First-principles data

Task: estimate the SevenNet-0 (machine-learned potential) result for Sc2AlN3 (Immm).
Answer: average volume per atom 10.6 Å³ per atom

Q: What does DFT-PBEsol give for Na3AuO (Pm-3m, No. 221)?
A: The average volume per atom is 18.8 Å³ per atom.

Task: estimate the PBE+D3(BJ) result for TiSnS4 (P2/m, No. 10).
Answer: average volume per atom 20.5 Å³ per atom

Task: estimate the DFT-PBE result for Be (P6_3/mmc, No. 194).
Answer: average volume per atom 7.9 Å³ per atom
As measured, Be (P63/mmc) has a volume of 8.11 Å³/atom (diffraction).

Task: estimate the DFT (LDA) result for Si2GeC (P-4m2, No. 115).
Answer: average volume per atom 14.6 Å³ per atom

Task: estimate the WC result for PbCd4S5 (C2/m, No. 12).
Answer: average volume per atom 21.0 Å³ per atom

Q: What does DFT-PBEsol give for KLiTa2O6 (C2)?
A: The average volume per atom is 13.8 Å³ per atom.

Q: What does MACE-MPA-0 (machine-learned potential) give for Mg4CoNi (C222, No. 21)?
A: The average volume per atom is 17.3 Å³ per atom.

Task: estimate the MACE-MPA-0 (machine-learned potential) result for EuAl4 (I4/mmm, No. 139).
Answer: average volume per atom 20.9 Å³ per atom

Task: estimate the rev-vdW-DF2 result for HfTiSSe3 (C2/m).
Answer: average volume per atom 22.6 Å³ per atom

Task: estimate the r²SCAN+D3(BJ) result for MoW2Se3Te3 (Cm, No. 8).
Answer: average volume per atom 22.8 Å³ per atom

Task: estimate the DFT-PBE result for ordered Ga0.6Al0.4Sb (R3m, No. 160).
Answer: average volume per atom 30.1 Å³ per atom